When MgPt4PdSb [P4/mmm] (+1.5% biaxial strain in the (001) plane) is calculated with r2SCAN, the atomic volume is 17.1 A^3/atom. We ran r2SCAN on the indium gallium aluminum phosphide In5GaAlP7 [No. 160] ((0001) biaxial strain, ε = -1.2%) and found that its atomic volume is 23.7 A^3/atom. When Ga5B2P4Sb3 [No. 160] is calculated with MACE-MPA-0 (machine-learned potential), the atomic volume is 21.3 A^3/atom. We ran PET-MAD-S 1.6 (machine-learned potential) on Sn5STe4 [No. 44] and found that its atomic volume is 31.6 A^3/atom. When the calcium lead iodide Ca2PbI6 [No. 162] is calculated with PBEsol+D3(BJ), the atomic volume is 37.0 A^3/atom. We ran r2SCAN on Cu2CdHfSe2Te2 [Fmm2] and found that its atomic volume is 27.1 A^3/atom. We ran HSE06 on Ba3MgFe2O9 [P-3m1] and found that its atomic volume is 12.3 A^3/atom. When Co2Ni3 intermetallic [No. 139] is calculated with PBEsol, the atomic volume is 10.4 A^3/atom. We ran PBEsol on the lanthanum samarium rhodium silicide LaSmRh4Si4 [No. 65] ((010) biaxial strain, ε = +0.5%) and found that its atomic volume is 16.9 A^3/atom. When rhombohedral sulphur ((0001) biaxial strain, ε = +0.75%) is calculated with LDA, the atomic volume is 20.5 A^3/atom. Experimentally, unstrained S (R-3) has a volume of 24.10 Å³/atom (diffraction). When MoCr4Al [F-43m] is calculated with r2SCAN, the atomic volume is 12.7 A^3/atom. We ran PET-OMAD-S+D3(BJ) (machine-learned potential) on ZrSeS4 [No. 10] and found that its atomic volume is 20.0 A^3/atom. We ran PBEsol on the scandium niobium oxide Sc2Nb2O7 [No. 227] and found that its atomic volume is 11.0 A^3/atom. When Mo2N [I41/amd] (+1.6% uniaxial strain along [110]) is calculated with PBEsol, the atomic volume is 11.9 A^3/atom. Measurements on unstrained Mo2N (I41/amd) find a volume of 11.76 Å³/atom (diffraction). We ran r2SCAN+rVV10 on Ti2SnSe6 [C2/m] and found that its atomic volume is 24.4 A^3/atom. When moganite (silicon dioxide) [No. 15] (uniaxial strain ε = +3% along [100]) is calculated with r2SCAN, the atomic volume is 13.0 A^3/atom. As measured, unstrained SiO2 (C2/c) has a volume of 12.67 Å³/atom (298 K, diffraction). We ran PBEsol on Sc2IrCoGa4 intermetallic [No. 38] and found that its atomic volume is 15.8 A^3/atom. We ran r2SCAN on KAlSeS [No. 2] (ordering with P-1 symmetry, 43% of pairs unlike) and found that its atomic volume is 28.5 A^3/atom. When Bi4Sb2S9 [No. 8] is calculated with rev-vdW-DF2, the atomic volume is 25.5 A^3/atom. We ran LDA on Br3F [No. 36] and found that its atomic volume is 23.6 A^3/atom. We ran Stillinger-Weber (force field) on the mercury zinc sulfide Hg2Zn5S7 [No. 119] ((001) biaxial strain, ε = -1%) and found that its atomic volume is 21.1 A^3/atom. When C16H30Si2 [No. 2] (pressure: 0.5 GPa) is calculated with HSE06+D3(BJ), the atomic volume is 8.7 A^3/atom. In experiments on C16H30Si2 (P-1) at ambient pressure, the volume is 9.78 Å³/atom (178 K, diffraction). When the aluminum bismuth selenide Al2Bi2Se5 [No. 164] is calculated with rev-vdW-DF2, the atomic volume is 24.5 A^3/atom. When MgLa2Cu3Al4 intermetallic [No. 115] is calculated with HSE06, the atomic volume is 20.1 A^3/atom.